Calculated properties

Crystal, Space group, Case, Theory, Remark, Result, lab value
ordered CuGa0.5Al0.5O2, "C2/m, monoclinic", "(010) surface plane, t_film = 7.4 Å", MACE-MPA-0 (machine-learned potential), -, γ_surf 1.06 J/m², -
ε-FeSi, "P213, cubic", -, LDA, doubtful: the gap is so narrow that the bands may be crossed or inverted, calculated bandgap 0.10 eV, "band gap 0.04 eV (approximate value, correlation-induced gap)"
cesium platinum sulfide Cs2Pt3S4, "Fmmm, orthorhombic", -, r2SCAN, doubtful, average electron effective mass 1.08 m_e, -
rock-salt YN, "Fm-3m, cubic", -, PBEsol, -, bulk modulus K 170 GPa, -
α-PbO, P4/nmm, "neutral Pb vacancy, 32-atom cell, O-rich", MACE-MPA-0 (machine-learned potential), doubtful: it includes the strain energy of another functional's geometry, ΔE_f 0.22 eV, -
InGaNAs, "R3m, rhombohedral", "neutral vacant In site (Vac_In), supercell of 28 atoms", PBEsol, -, displacement d_max of the most displaced host atom 0.613 Å, -
Be3HgS2Se2, R3m, "(11-20) surface, 3.6 Å film", PBEsol, -, γ_surf 0.20 J/m², -
NiAs-type FeTe, -, -, PET-OMat-S (machine-learned potential), -, cell volume per atom 19.1 Å³ per atom, volume 17.67 Å³/atom (diffraction)